## cubic BaTiO3
PET-OMAD-S (machine-learned potential) results
remark: without LO-TO splitting
maximum zone-center phonon frequency (no LO-TO splitting): 454 cm^-1
measured: BaTiO3 (tetragonal perovskite, P4mm): highest zone-centre phonon 520 cm⁻¹ (powder, 300 K, Raman spectroscopy)